Simulation summary

| Formula | Space group | System | Functional | Remark | Result | observed |
|---|---|---|---|---|---|---|
| orthorhombic CrB | - | - | rSCAN | - | cell volume per atom 8.2 Å3/atom | volume 8.55 Å³/atom (diffraction) |
| GeSiO4 | P321 | -2.4% biaxial strain in the (0001) plane | r²SCAN | - | length of lattice vector a 4.982 Å; unit-cell parameter c 8.955 Å; density 2.842 g/cm³; mean NN distance 1.659 Å; minimum first-shell distance around Ge 1.717 Å; longest Ge bond length in the first coordination shell 1.740 Å | - |
| tetragonal Cu2MnCs3F9 | P4/mmm | - | PBE+U | - | cell volume per atom 15.9 Å3/atom | - |
| ZnO | P63mc | - | PET-MAD-S 1.6 (machine-learned potential) | - | cell volume per atom 11.8 Å3/atom | - |
| trigonal TiS2 | P-3m1 | +0.75% uniaxial strain parallel to [11-20] | LDA | - | cell volume per atom 17.3 Å3/atom | unstrained TiS2 (P-3m1): volume 18.96 Å³/atom (diffraction) |
| tetragonal In2Ni8As | P4/mmm | - | PBE | - | cell volume per atom 13.1 Å3/atom | - |
| zinc-blende InP | F-43m | -1.5% uniaxial strain along [110] | SevenNet-0+D3(BJ) (machine-learned potential) | - | cell volume per atom 25.4 Å3/atom | unstrained InP (F-43m): volume 25.41 Å³/atom (diffraction) |
| trigonal Ga2InNAs2 | P3m1 | - | WC | - | density of electronic states g(E) within roughly 0.2 eV on either side of the Fermi level 0.132 states/eV per atom | - |
| hexagonal AlZr4Ge | P-6m2 | constrained to the Zr4AlPb lattice | PBEsol | - | theoretical bandgap 0.00 eV | - |
| orthorhombic TaGaO4 | Pmc21 | - | PBE | - | cell volume per atom 12.7 Å3/atom | - |
| trigonal GaScLaN3 | P3m1 | - | PBE | - | density 6.246 g/cm³; mean NN distance 2.296 Å; length of lattice vector a 3.360 Å; unit-cell parameter c 8.036 Å; mean La-site bond distance (CN = 6) 2.516 Å | - |
| monoclinic Ga3Sc4N7 | Cm | - | PBEsol | - | harmonic average of the effective mass of holes over crystal directions 0.451 mₑ | - |
| ZrSnTe4 | - | two-dimensional crystal, biaxial in-plane strain ε = +3% | PBEsol | - | density of electronic states g(E) within roughly 0.2 eV on either side of the Fermi level 0.414 states/eV per atom | - |
| monoclinic HgZnCd4Te6 | Pm | +2.25% uniaxial strain parallel to [010] | PBEsol | - | effective mass of electrons 0.04 mₑ | - |
| orthorhombic SnSrS3 | Pnma | +3% uniaxial strain parallel to [100] | PBE+D3(BJ) | - | cell volume per atom 23.0 Å3/atom | - |
| HfTi2O6 | C222 | at 4 GPa | PBEsol0 | - | theoretical bandgap 6.26 eV | - |
| rhombohedral HgBaO2 | R-3m | - | r²SCAN | - | arithmetic mean of the Voigt and Reuss shear moduli 10.71 GPa; Hill-averaged Young's modulus 30.07 GPa; elastic constant C11 63.05 GPa; elastic constant C12 31.40 GPa; elastic constant C13 45.00 GPa | - |
| monoclinic ZrSe3 | P21/m | +2% [010] uniaxial strain, lateral dimensions fixed | r2SCAN+rVV10 | - | theoretical bandgap 0.79 eV | unstrained ZrSe3 (ZrSe3 type, P21/m): optical gap 1.25 eV |
| rhombohedral Hf4S7Se | R3m | - | RPBE | - | harmonic average of the effective mass of holes over crystal directions 0.465 mₑ | - |
| Sc2TeSe | P3m1 | -1.6% biaxial strain in the (0001) plane | PBE+D3(BJ) | - | ε_zz (z normal to the (0001) plane) 1.304 % | - |
| trigonal Mg2SSe | P3m1 | - | PBEsol | - | density 2.728 g/cm³; mean NN distance 2.488 Å; length of lattice vector a 4.101 Å; unit-cell parameter c 20.01 Å; mean Mg-site bond distance (CN = 4) 2.509 Å | - |
| trigonal PtSeTe | P3m1 | at 1.5 gigapascals | vdW-DF2 | doubtful: it relaxed to a cell whose proportions differ from the given one's by over 8%; without LO-TO splitting | ω_max(Γ) 175 cm⁻¹ | - |
| AgBiF4 | R-3m | - | PBE+D3 | - | cell volume per atom 16.2 Å3/atom | - |
| orthorhombic SbB3N4 | Imm2 | at 3 gigapascals | rVV10 | - | cell volume per atom 12.5 Å3/atom | - |